Formula	Symmetry	System	Theory	Remark	Result	experimental value
BaFe₂C₂	I4/mmm	(001) plane strained biaxially by -1.5%	r²SCAN	-	a 3.450 Å; c 11.36 Å; density 6.704 g/cm³; average nearest-neighbor distance 2.153 Å; minimum distance from Fe to its nearest neighbors 1.892 Å; maximum distance from Fe to its first-shell neighbors 1.892 Å	-
Ni₂Ge	P6₃/mmc	-	HSE06	-	heat of formation -0.30 eV atom⁻¹	Ni2Ge (Pnma): formation enthalpy -26.3 kcal/mol (298 K)
RhNiP	F4̄3m	-	SOGGA	-	computed band gap 0.00 eV	-
ZrWAlC	P-3m1	-	PBEsol	-	heat of formation -0.36 eV atom⁻¹	-
IrPdCuGa	F4̄3m	+2% biaxial strain in (001), no Poisson relaxation	HSEsol+SOC	-	computed band gap 0.00 eV	-
Cs₄Br₂IClF₄	Amm2	-	LDA	doubtful	hole conductivity effective mass (directional harmonic mean) 2.199 m_0	-
CuAgHgGeSe₃Te	P1	-	PET-OMAD-S (machine-learned potential)	-	polycrystalline transverse sound velocity 1.524 km/s; Debye temperature Θ_D from the average sound velocity 173.8 K	-
ordered Ta₀.₅Nb₀.₅Bi	Pmm2	-	PET-MAD-S 1.6 (machine-learned potential)	-	bulk modulus B_0 124 GPa	-
ordered In₀.₅Ga₀.₅P	Pmn2₁	-	PBEsol	without LO-TO splitting	highest optical phonon frequency at Γ 364 1/cm	In0.5Ga0.5P (alloy, F-43m): highest zone-centre phonon 372 cm⁻¹ (infrared transmission)
AlSiTe3	C2/m	+1% biaxial strain in the (001) plane	r2SCAN+rVV10	-	strain energy 2.297 meV atom⁻¹; mean in-plane stress σ_∥ (positive = tensile) 1.226 GPa	-
Ti₅VC₆	P3̄m1	-	rVV10	doubtful: it includes the strain energy of another functional's geometry	heat of formation -0.78 eV atom⁻¹	-
ordered KSbS₀.₅Se₁.₅	P1	-	DD-PBE0	-	computed band gap 2.35 eV	-
NbW₂Mo	F4̄3m	-	HSE06	-	mean carrier speed at the Fermi energy 9.187 10⁵ m/s; Voigt–Reuss–Hill shear modulus 128.6 GPa; Young's modulus (Voigt–Reuss–Hill average) 334.7 GPa; c11 512.5 GPa; c12 165.9 GPa; c44 105.1 GPa	-
As₄S₅	P2₁/m	P = 1 GPa	r2SCAN+D3(BJ)	-	a 7.026 Å; b 7.911 Å; c 7.867 Å; density 3.561 g/cm³; average nearest-neighbor distance 2.250 Å; minimum distance from As to its nearest neighbors 2.243 Å	As4S5 (P21/m): a = 7.973, b = 8.096, c = 7.148 Å (single crystal, single-crystal X-ray diffraction, on the paper's own axes); As4S5 (uzonite, P21/m) at ambient pressure: density 3.41 g/cm³ (from X-ray cell)
Ga₂SbN₂As	P3m1	-	PET-MAD-S 1.6 (machine-learned potential)	-	V/N 17.3 Å³/atom	-
Ti₃GaB	Pm3̄m	-	HSE06	-	computed band gap 0.00 eV	-
Ca3Ni2O5	Immm	-	r2SCAN-L	-	magnetization M 0.03 Bohr magnetons per atom	-
MgSiO₃	Pmma	-	rev-vdW-DF2	-	heat of formation -2.92 eV atom⁻¹	MgSiO3 (enstatite, Pbca): formation enthalpy -1549 kJ/mol (298 K)
ordered Cd₀.₂₅Zn₀.₇₅Se₀.₅Te₀.₅	Cm	(001) plane strained biaxially by +2.4%	r²SCAN	-	lowest optical-branch frequency at the BZ center (negative for an imaginary mode) 41.17 1/cm	-
ordered InAs₀.₈Sb₀.₂	R3m	-	r2SCANh	-	computed band gap 0.00 eV	-
Nb₆Cr	C2/m	-	PBEsol	without LO-TO splitting	highest optical phonon frequency at Γ 235 1/cm	-
ordered Ge₀.₅Si₀.₅C	R3m	-0.5% [0001] uniaxial strain	PBEsol	-	computed band gap 0.27 eV	-
Sc2InN3	P-3m1	-1.2% biaxial strain in the (0001) plane	PBE0	-	computed minimum direct energy gap 3.960 eV	-
Ag₃Au₃TaNbS₈	C222	-	PBEsol	-	heat of formation -0.43 eV atom⁻¹	-
CsK₂TlCl₄	P2/m	-	LDA	-	computed minimum direct energy gap 3.863 eV	-
In2Al4P5As	P3m1	-	r2SCAN+D3(BJ)	-	V/N 22.3 Å³/atom	-
NbZr3	Pmm2	-	WC	-	D(E) averaged from about 0.2 eV below to about 0.2 eV above E_F 1.177 states/eV per atom; mean carrier speed at the Fermi energy 3.451 10⁵ m/s	-
MoAl₂Cu	Pmmm	lattice parameters set to MoPt₂Cu values	LDA	-	computed band gap 0.00 eV	-
ScTlGeI6	P312	-	PBEsol	-	heat of formation -1.00 eV atom⁻¹	-
Hf₃TaN	Pm3̄m	-	PBEsol	-	heat of formation -0.74 eV atom⁻¹	-
ordered AlP₀.₇₅As₀.₂₅	I4̄2m	-	HLE16	-	electron band mass 0.39 m_0	-
Li2TaNbSe6	R3	-	HISS+SOC	-	bulk modulus B_0 49 GPa	-